Within r2SCAN+D3(BJ), a neutral Bi-on-Pd antisite in Bi2Pd in I4/mmm (27-atom cell) is found to have a density of states within about 0.4 eV of the Fermi level of 0.407 states/eV per atom.

Within PBE+D3(BJ), a germanium-for-arsenic substitution (Ge_As) (site 3 of 8) in As₄P in Cm, No. 8 (1-in-24 replacement) is found to have a substitution energy of 0.04 eV.

HfTiSi4 in Amm2 was studied in SevenNet-l3i5 (machine-learned potential), where its formation energy equals -0.59 eV per atom.

Within GGA-PBEsol, InAlPSb(11-20) in P3m1, No. 156 (t_film = 6.4 Å) is found to have a surface energy of 0.59 J/m².

strontium gallium tantalate (Sr₂GaTaO₆) in I4/m, No. 87 was studied in SevenNet-0 (machine-learned potential), where its formation energy equals -2.79 eV per atom.

A neutral gadolinium-on-lithium antisite defect (Gd_Li) in LiGdSe₂ (lithium gadolinium selenide) in R-3m, No. 166 (supercell of 28 atoms) was studied in GGA-PBEsol, where its mean outward shift of the defect site's first shell of neighbours equals 0.024 Å and its largest shift of a host atom equals 0.096 Å.

Within WC, Mo₂AsP(100) in Pmn2₁, No. 31 (t_film = 4.9 Å) is found to have a work function of 4.44 eV.

Within GGA-PBE, alpha′-Ag₃In is found to have a volume of 19.0 Å³ per atom. When it is measured, the volume is 17.79 Å³/atom (diffraction).

WMoO₆ (tungsten molybdenum oxide) in P2₁/m, No. 11 was studied in rev-vdW-DF2, where its shear modulus (Hill average) equals 48.56 GPa, its Young's modulus (Hill average) equals 114.8 GPa and its Poisson's ratio (Hill average) equals 0.182.

Within PET-OMAD-S (machine-learned potential), the Au-Cu-Sn compound Au₅CuSn₆ in P-3m1, No. 164 (remark: without LO-TO splitting) is found to have a highest zone-center phonon frequency of 212 cm⁻¹.

Within GW (G0W0 from PBE), KNaTaNbO₆ in F-43m, No. 216 is found to have a calculated band gap of 3.02 eV.

A (11-20) slab of GaAlN₂ (gallium aluminum nitride) in R3m, No. 160 (t_film = 4.7 Å) was studied in r²SCAN, where its calculated band gap equals 1.75 eV.